First-principles data

At the PBEsol, for its lowest face level, tetragonal ZrGeTe (space group P4/nmm) shows an E_surf of 0.28 J/m² and a work function of 4.73 eV.
At the DFT (r2SCAN) level, orthorhombic Ti₄Ni₂As₃ (space group Amm2) shows a compression modulus of 165 GPa.
At the r2SCAN+U+rVV10 level, hexagonal AuScO₂ (space group P6₃/mmc) shows a formation energy of -2.48 eV/atom.
According to DFT (r2SCAN), a C interstitial (Cᵢ) in orthorhombic ScNiP (space group Pnma) has a binding energy of an extra carbon atom to the host lattice of -2.57 eV, a change in cell volume induced by one extra carbon atom of 10.6 Å3 and a difference in total cell magnetic moment (with minus without one interstitial C atom) of 0.00 μB.
According to r2SCAN+rVV10, the (001) surface of KFeP (space group P4/nmm) has a work function φ of 2.44 eV.
At the DFT (r2SCAN) level, the tetragonal MnFeCo₂ (001) surface (space group P4/mmm) shows a γ_surf of 2.65 J/m².
At the DFT (r2SCAN) level, a H interstitial (Hᵢ) in orthorhombic ordered TiGe₀.₅Si₁.₅ (space group C222₁) shows a binding energy of an extra hydrogen atom to the host lattice of -0.49 eV, a change in cell volume induced by one extra hydrogen atom of 2.5 Å3 and a difference in total cell magnetic moment (with minus without one interstitial H atom) of 0.00 μB.
According to hybrid DFT (HSE06), MgSn2B2O8 (space group P-1) has a theoretical smallest valence-to-conduction band separation at the same k-point of 4.05 eV.
According to DFT (r2SCAN), the orthorhombic Zr₂Zn₃Ga (111) surface (space group Fmmm) has a r2SCAN molecular adsorption energy of CH₄ of -0.23 eV.
According to DFT (r2SCAN), monoclinic ordered NiGe₀.₂₅Si₀.₇₅ (space group P2₁/m) has a theoretical band gap of 0.00 eV.
According to DFT (r2SCAN), the orthorhombic GdNiGa₂ (131) surface (space group Cmmm) has a γ_surf of 1.31 J/m².
According to DFT (r2SCAN), trigonal Co₂Ni₂Cu (space group P3̄m1) has a volume of 10.8 A^3/atom.
According to DFT (r2SCAN), monoclinic Ca₂TiIrO₆ (space group P2₁/c) has a volume of 11.3 A^3/atom.
Measurements on RhGa (Pm-3m) find a formation enthalpy of -146 kJ/mol (give or take 0.024, by direct synthesis calorimetry). At the DFT (r2SCAN) level, B2 RhGa (space group Pm3̄m) shows a formation energy of -0.73 eV/atom.
In the lab, Zr2CuSb3 (P-4m2) shows a volume of 22.51 Å³/atom (diffraction). According to r2SCAN+rVV10, tetragonal Zr₂CuSb₃ (space group P4̄m2) has a volume of 21.9 A^3/atom.
According to r2SCAN+rVV10, monoclinic Cd₃O₂S (space group Cc) has a shear modulus of elasticity of 14 GPa and an elastic modulus of 40 GPa.